Measurements on La (Fm-3m) find a volume of 37.03 Å³/atom (diffraction). With RPBE, we obtain for fcc La a V/N of 39.0 A^3/atom.
Calculations on AgLi2Mg in Pmma (m/n superlattice, m = 2, n = 2) with SevenNet-0 (machine-learned potential) yield a V/N of 18.1 A^3/atom.